1. K$_3$VO$_3$S [No. 11]: HSE06 calculated band gap 4.35 eV
2. NaBa$_3$SiSb [No. 31]: HSE06 calculated band gap 0.57 eV
3. Cs2AuN3 [P4/mbm]: G0W0 with spin-orbit coupling calculated band gap 4.84 eV
4. Dion–Jacobson layered perovskite CsLaNb$_2$O$_7$: HSE06 calculated band gap 3.11 eV
5. Al(CN2)F [Pmmm]: HSE06 calculated band gap 3.31 eV
6. Ca5(BO3)3F [Cm]: GW (G₀W₀@r2SCAN) calculated band gap 7.32 eV
7. Ga4GeSiS2 [I-4]: HSE06 calculated band gap 1.92 eV
8. ordered ScHf$_{1.5}$Ti$_{3.5}$N$_6$ [No. 164]: r2SCAN calculated band gap 0.00 eV
9. CrVO4-type titanium(III) phosphate: r2SCAN+rVV10 calculated band gap 1.00 eV
10. RbSnAs [No. 186]: G0W0 with spin-orbit coupling calculated band gap 1.12 eV
11. lanarkite-type dilead molybdate: HSE06 calculated band gap 3.71 eV [measured: band gap 4.25 eV (single crystal, optical absorption edge)]
12. ZrOF$_2$·6H$_2$O [No. 10]: r2SCAN calculated band gap 4.42 eV
13. rocksalt sodium fluoride: r2SCAN calculated band gap 7.28 eV [measured: band gap 11.5 eV]
14. ordered NaIn$_{0.5}$Ga$_{0.5}$Te$_2$ [No. 82]: DD-r2SCANH with spin-orbit coupling calculated band gap 2.52 eV
15. PdP2 [I-42d]: r2SCAN calculated band gap 0.00 eV [measured: PdP2 (C2/c): band gap 0.65 eV]
16. K$_4$TiO$_4$ [No. 215]: HSE06 calculated band gap 5.20 eV
17. TlLaSe2 [P63/mmc]: HSE06 calculated band gap 2.13 eV
18. Li$_2$PbSnS$_4$ [No. 121]: an optimally tuned hybrid with spin-orbit coupling calculated band gap 2.32 eV
19. Y3Zn4Te [R-3m]: r2SCAN calculated band gap 0.00 eV
20. Na$_3$TaO$_4$ (sodium orthotantalate) [No. 12]: HSE06 calculated band gap 5.48 eV
21. SrLaON [No. 123]: HSE06 calculated band gap 1.13 eV
22. Cs$_2$CaGeBr$_6$ [No. 148]: HSE06 calculated band gap 4.06 eV
23. Pb$_3$GeBr$_8$ [No. 166]: HSE06 calculated band gap 2.76 eV
24. TlBa$_2$Nb$_3$O$_{10}$ [No. 123]: DD-r2SCANH with spin-orbit coupling calculated band gap 3.52 eV
25. RbAsS₂ [C2/c]: HSE06 calculated band gap 2.70 eV
26. Zn$_2$GaTe$_2$Cl$_3$ [No. 5]: HSE06 calculated band gap 3.76 eV
27. Li$_3$AcBi$_2$ [No. 164]: r2SCAN+rVV10 calculated band gap 0.49 eV
28. LuMn2Al [I4/mmm]: r2SCAN calculated band gap 0.00 eV
29. SrGaSiH [No. 156]: HSE06 calculated band gap 0.92 eV
30. LiTaS2 [P21/m]: HSE06 calculated band gap 0.00 eV
31. TlGe$_3$TeI$_5$ [No. 11]: HSE06 calculated band gap 2.12 eV
32. KLiS [P4/nmm]: HSE06 calculated band gap 4.26 eV